Simulation summary

- InGa3P3Sb in Pmm2: DFT (PBE) longest distance from P to its first shell of neighbours 2.584 Å
- MgZnO2 in P-6m2, -2.25% biaxial strain in the (10-10) plane: r2SCAN+D3(BJ) computed smallest direct gap 2.597 eV [experiment: MgZnO2 (alloy, P63mc): band gap 4.5 eV (film)]
- Nb₈N₅ in Cmmm: DFT (r2SCAN) density of states within about 0.4 eV of the Fermi level 0.505 states/eV per atom
- beta-SrSi2 in I41/amd, +2.4% uniaxial strain along [001], other dimensions held: DFT (PBEsol) density of states within about 0.2 eV of the Fermi level 0.295 states/eV per atom, energy relative to the unstrained cell 5.733 meV/atom, uniaxial stress, positive in tension 3.445 GPa